First-principles data

| Compound | Space group | Case | Functional | B0 [GPa] | expt. |
|---|---|---|---|---|---|
| ordered Zr0.5Hf0.5O2 | R-3m | with the lattice vectors of ZrTiO4 | PBEsol | 358 | - |
| rock-salt TiN | Fm-3m | - | PBEsol | 301 | bulk modulus 270 GPa (polycrystal, 298 K) |
| pyrite-type PtSb2 | Pa-3 | - | PBEsol | 121 | - |
| Pb2AlNbO6 | P4/mmm | - | SevenNet-0 (machine-learned potential) | 169 | - |
| Sc2YN3 | P-3m1 | - | PBE | 182 | - |
| TaWMoP3 | P3m1 | - | PET-OMat-S (machine-learned potential) | 212 | - |
| K6NbAsSe8 | R3 | - | PET-MAD-S 1.6 (machine-learned potential) | 17 | - |
| In2AlP2As | P3m1 | - | GFN1-xTB (tight binding) | 63 | - |
| CsCl-type YZn | - | - | PBEsol | 66 | bulk modulus 62 GPa |
| In2GaSb2As | Cm | - | PBE | 43 | - |
| α-Sn | - | - | LDA | 46 | bulk modulus 42.5 GPa (semiconducting form) |
| cubic CaSnO3 | - | - | PET-OMAD-S (machine-learned potential) | 157 | CaSnO3 (Pnma): bulk modulus 166 GPa (powder, ultrasonic interferometry) |
| Co2MoAl | Fm-3m | - | PET-OMat-S (machine-learned potential) | 179 | - |
| HfZr2NbO8 | Amm2 | - | SevenNet-l3i5 (machine-learned potential) | 162 | - |
| BAs | Fm-3m | - | MACE-MPA-0 (machine-learned potential) | 147 | BAs (zinc blende, F-43m): bulk modulus 148 GPa |
| SnTe | R-3m | on the lattice of GeTe | vdW-DF-cx | 84 | unstrained SnTe (Fm-3m): bulk modulus 37.8 GPa (isotropic average of measured elastic constants) |